{"formula": "HfZrGe2O8", "sg": "I-4", "xc": "GGA-PBE", "a [Å]": 4.900, "c-axis lattice parameter [Å]": 10.64}
{"formula": "ScSbSe₂Te", "sg": "R3m", "case": "two-dimensional crystal, 3 monolayers", "xc": "HSE06", "remark": "doubtful: the step to a band edge, which was taken from another method's bands, may not hold here", "work function Φ [eV]": 6.02}
{"formula": "MnS", "sg": "I-4m2", "xc": "HSE06", "calculated largest spacing between adjacent energy levels near the Fermi level [eV]": 3.425, "calculated ε(lowest unoccupied) − ε(highest occupied) [eV]": 3.425, "maximum site-projected spin moment [μB]": 4.250, "lab value": "MnS (α, Fm-3m): ordered moment 5 μB (for Mn, low temperature, neutron diffraction)"}
{"formula": "V2CoNiGe2", "sg": "P-4m2", "xc": "BLYP", "maximum site-projected spin moment [μB]": 0.531}
{"formula": "Sr₃Zn₄Sb₄", "sg": "C2/m", "xc": "GGA-PBEsol", "a [Å]": 8.882, "b lattice parameter [Å]": 15.30, "c-axis lattice parameter [Å]": 4.971}
{"formula": "WAl₅", "sg": "P6₃22", "case": "neutral vacancy on the tungsten sublattice, supercell of 36 atoms", "xc": "revPBE", "average DOS within approximately ±0.4 eV of the Fermi level [states/eV per atom]": 0.267}
{"formula": "cubic elpasolite Cs₂NaYF₆", "case": "neutral vacancy on the cesium sublattice, 30 atoms per supercell, pure elements as reference", "xc": "PET-OMat-S+D3(BJ) (machine-learned potential)", "ΔEf [eV]": 6.08}
{"formula": "wurtzite CdTe (10-10) surface", "sg": "P6₃mc", "case": "15.9 Å slab", "xc": "GGA-PBEsol", "calculated smallest direct gap [eV]": 1.118, "lab value": "CdTe (P63mc): band gap 1.47 eV (film, UV-Vis absorption)"}
{"formula": "GaNbC₂ (10-10) surface", "sg": "P6₃mc", "case": "11.9 Å slab", "xc": "GGA-PBEsol", "E_vac − E_VBM [eV]": 3.41}
{"formula": "Si₃CGe₂", "sg": "I-4m2", "xc": "GGA-PBEsol", "formation energy from the elements [eV/atom]": 0.29}
{"formula": "stishovite (SiO₂)", "case": "(0 0 1) surface plane, 6.7 Å slab", "xc": "GGA-PBE", "E_vac − E_VBM [eV]": 6.80, "lab value": "SiO2 (amorphous): ionisation energy 9.4 eV"}
{"formula": "BN", "sg": "P-6m2", "case": "two-dimensional crystal, 5 monolayers", "xc": "GGA-PBE", "CBM depth below vacuum [eV]": 1.40, "lab value": "BN (cubic, F-43m): electron affinity -0.3 eV"}
{"formula": "CuAl2", "sg": "Cmmm", "xc": "GGA-PBE", "average DOS within approximately ±0.4 eV of the Fermi level [states/eV per atom]": 0.347}
{"formula": "Al₅InN₆", "sg": "P31m", "xc": "HSE06@PBE", "calculated VBM–CBM gap [eV]": 4.18}
{"formula": "Zr3TiTe8", "sg": "P2/m", "xc": "GGA-PBE", "remark": "doubtful: it includes the strain energy of another functional's geometry", "formation energy from the elements [eV/atom]": -0.81}
{"formula": "Ba₂ZnMoO₆ (1 1 0) surface", "sg": "Fm-3m", "case": "5.8 Å slab", "xc": "WC", "remark": "doubtful: it includes the strain energy of another functional's geometry", "surface energy σ [J/m^2]": 0.91}
{"formula": "MgCuO3", "sg": "R-3", "xc": "HSE06+D3(BJ)-ATM", "calculated largest spacing between adjacent energy levels near the Fermi level [eV]": 0.528, "maximum site-projected spin moment [μB]": 0.737}
{"formula": "rocksalt SrO (0 0 1) surface", "case": "7.7 Å slab", "xc": "PBE+D4", "CBM depth below vacuum [eV]": 1.00, "lab value": "SrO (Fm-3m): electron affinity 1 eV"}
{"formula": "Sn2GeSi", "sg": "P3m1", "case": "As substituting for Si (next to 4 Sn), 1 in 8", "xc": "r²SCAN", "substitution energy [eV]": 0.04}
{"formula": "B1 ZrN (0 0 1) surface", "case": "9.1 Å slab", "xc": "r2SCAN+rVV10", "average DOS within approximately ±0.2 eV of the Fermi level [states/eV per atom]": 0.488}
{"formula": "Y₂Hf₂O₇ (0 1 0) surface", "sg": "C2/m", "case": "4.7 Å slab", "xc": "r²SCAN", "E_vac − E_VBM [eV]": 5.28}
{"formula": "tetradymite-type Sb₂SeTe₂", "case": "two-dimensional crystal, 1 ML", "xc": "HSE06", "calculated VBM–CBM gap [eV]": 0.99, "lab value": "bulk Sb2SeTe2 (R-3m): band gap 0.34 eV (296 K, optical transmission)"}
{"formula": "NaAg₃Ge₂S₆", "sg": "P1", "xc": "GGA-PBEsol", "remark": "doubtful", "directionally averaged hole effective mass (harmonic mean) [mₑ]": 3.216}
{"formula": "Cd₂Mg₆Hg₂S₈TeSe", "sg": "Pm", "xc": "GGA-PBEsol", "calculated density [g/cm³]": 4.137, "mean NN distance [Å]": 2.488, "a [Å]": 7.103, "b lattice parameter [Å]": 4.136, "c-axis lattice parameter [Å]": 17.05, "conventional-cell β [degrees]": 98.24}
{"formula": "karrooite (MgTi₂O₅)", "sg": "Cmcm", "case": "(0 0 1) surface plane, 15.2 Å slab", "xc": "vdW-DF2", "calculated smallest direct gap [eV]": 2.485, "lab value": "bulk MgTi2O5 (pseudobrookite, Cmcm): band gap 3.4 eV"}
{"formula": "Zn₂Ti₃O₈ (0001) surface", "sg": "R-3m", "case": "9.4 Å slab", "xc": "SevenNet-0 (machine-learned potential)", "surface energy σ [J/m^2]": 0.26}
{"formula": "InGaSe₂", "sg": "P-3m1", "case": "two-dimensional crystal, 4 monolayers", "xc": "PBEsol+D3(BJ)", "directionally averaged hole effective mass (harmonic mean) [mₑ]": 1.649}
{"formula": "RuIr₂NiAl₄", "sg": "R-3m", "case": "substitutional iron on the aluminum site (next to 4 Ir, 1 Ni and 3 Ru), 6.25% Fe doping", "xc": "GGA-PBEsol", "average DOS within approximately ±0.4 eV of the Fermi level [states/eV per atom]": 0.414, "spin polarization near EF [%]": -11.16, "net spin magnetisation per cell [μB]": 3.507, "maximum site-projected spin moment [μB]": 2.926}
{"formula": "Bi4Sb4S6Te5Se", "sg": "Pm", "xc": "PBE+D3(BJ)", "directionally averaged hole effective mass (harmonic mean) [mₑ]": 1.782, "alloy formation enthalpy from the Cm parent compounds Bi₂Sb₂S₃Se₃ and Bi₂Sb₂S₃Te₃ [meV/atom]": 6.094}
{"formula": "MgHgS₂", "sg": "P4/mmm", "xc": "GGA-PBE", "average DOS within approximately ±0.2 eV of the Fermi level [states/eV per atom]": 0.220, "avg. Fermi velocity vF [10⁵ m/s]": 5.277}
{"formula": "CaMgHf2P4", "sg": "P4/mmm", "case": "neutral Ca vacancy, 32-atom cell, from the pure elements", "xc": "GGA-PBE", "ΔEf [eV]": 4.23}
{"formula": "hcp Cu", "sg": "P63/mmc", "case": "(0001) surface, 22.7 Å film", "xc": "GGA-PBEsol", "remark": "doubtful", "work function Φ [eV]": 4.89, "lab value": "Cu (Fm-3m): work function 4.7 eV (approximate value, photoelectric)"}